A two-dimensional structure of trigonal CoTe2 (space group P-3m1) (1-layer slab) was studied in r²SCAN, where its workfunction equals 5.20 eV.

Within rev-vdW-DF2, a sheet of HfSeTe (space group P3m1) (1 layer) is found to have a workfunction of 4.91 eV.

Within PBEsol, the (010) facet of orthorhombic PdNi2 (space group Immm) (film thickness 5.3 Å) is found to have a workfunction of 4.94 eV.

Within PBE, the (100) facet of tetragonal MoCoNiCu (space group I-4m2) (film thickness 3.6 Å) is found to have a workfunction of 4.53 eV.

Within PBE, a two-dimensional structure of monoclinic MoReS2Te2 (space group Cm) (2L) (remark: doubtful) is found to have a workfunction of 3.81 eV.

The (010) surface of TiNbSiGe (space group Cm) (3.6 Å film) was studied in r²SCAN, where its workfunction equals 3.94 eV.

A sheet of CuAlSe2 (space group Amm2) (2 layers) was studied in PBE (remark: doubtful), where its workfunction equals 4.28 eV.

The (101) surface of ThCr2Si2-type BaRu2As2 (space group I4/mmm) (11.9 Å film) was studied in PBEsol, where its workfunction equals 3.94 eV.

The (010) facet of orthorhombic YCoC2 (space group Amm2) (film thickness 11.3 Å) was studied in PBE, where its workfunction equals 4.15 eV.

Within PBE, the (100) facet of orthorhombic TiNbB2 (space group Pmn21) (film thickness 6.2 Å) is found to have a workfunction of 3.85 eV.

Within PBEsol, the (001) surface of CoNiSi4 (space group C2/m) (19.3 Å film) is found to have a workfunction of 5.08 eV.

The (100) facet of monoclinic HfTiGe2Si2 (space group C2) (film thickness 8.8 Å) was studied in optB86b-vdW, where its workfunction equals 4.31 eV.

Within PBEsol, Ti_Cl⁰ in a sheet of TiAsCl (calculated in a cell of 36 atoms) (remark: doubtful) is found to have a workfunction of 4.07 eV.

The (110) facet of tetragonal RuFe2Ni (space group P4/mmm) (film thickness 4.2 Å) was studied in PBEsol (remark: doubtful: the cells may differ in a second way, such as a distortion that only some of them made, so their differences needn't come from the stated change), where its workfunction equals 4.87 eV.

Within LDA+U, the (101) surface of CuO (space group P42/mmc) (7.6 Å film) is found to have a workfunction of 5.52 eV. As measured, CuO (tenorite, C2/c) has a work function of 5.3 eV.

The (100) surface of RbHg2 (space group Imma) (10.6 Å film) was studied in r²SCAN, where its workfunction equals 2.67 eV.

Within PBEsol, the (11-20) facet of rhombohedral ScVNO (space group R3m) (film thickness 7.5 Å) (remark: doubtful) is found to have a workfunction of 2.99 eV.

Within LDA, the (100) facet of Cu3Ti-type Cu3Sn (film thickness 4.3 Å) is found to have a workfunction of 4.82 eV.

The (11-20) facet of hexagonal Co2PBr (space group P-6m2) (film thickness 8.1 Å) was studied in PBE, where its workfunction equals 5.35 eV.

Within r²SCAN, a two-dimensional structure of TiPtSeS2Te (remark: doubtful) is found to have a workfunction of 4.61 eV.

Within PBEsol, the (110) surface of L10 NiFe (space group P4/mmm) (5.2 Å film) is found to have a workfunction of 4.76 eV.

A film with its surfaces parallel to the (110) planes of Mn2PdNi (roughly 8 angstroms thick, using the ordered phase's crystallographic axes, outermost manganese atoms replaced by cobalt) was studied in r²SCAN, where its workfunction equals 4.69 eV.

Within PBE+D3(BJ), the (10-11) facet of trigonal Te (film thickness 14.8 Å) is found to have a workfunction of 5.16 eV. When Te (A8, P3121) is measured, the work function is 4.76 eV (photoelectric).

The (001) facet of tetragonal TiRu2 (space group I41/amd) (film thickness 17.6 Å) was studied in PBEsol, where its workfunction equals 4.69 eV.

The (001) facet of tetragonal W2Mo (space group I4/mmm) (film thickness 18.9 Å) was studied in PBEsol, where its workfunction equals 4.21 eV.

The (001) facet of orthorhombic Cu3Al (space group Pmmn) (film thickness 13.7 Å) was studied in LDA, where its workfunction equals 4.60 eV.

Within rev-vdW-DF2, the (010) facet of orthorhombic Hf2Ti2CN (space group Cmmm) (film thickness 11.4 Å) is found to have a workfunction of 3.55 eV.

Within PBE, the (110) surface of LiAg2Ge (space group Fm-3m) (11.4 Å film) is found to have a workfunction of 4.20 eV.

Within r²SCAN, a two-dimensional structure of 2H-TaS2 (3L) is found to have a workfunction of 6.10 eV. Experimentally, TaS2 (P63/mmc) has a work function of 5.6 eV.

Within PBEsol, the (001) facet of cubic RhSn (space group P213) (film thickness 7.7 Å) is found to have a workfunction of 4.49 eV.

Within PBE, the (100) surface of LiCoAs (space group P4/nmm) (3.8 Å film) is found to have a workfunction of 4.17 eV.

Within LDA, the (111) surface of fluorite-type CoSi2 (space group Fm-3m) (12.2 Å film) is found to have a workfunction of 5.18 eV. In experiments on CoSi2 (Fm-3m), the work function is 4.55 eV (polycrystal).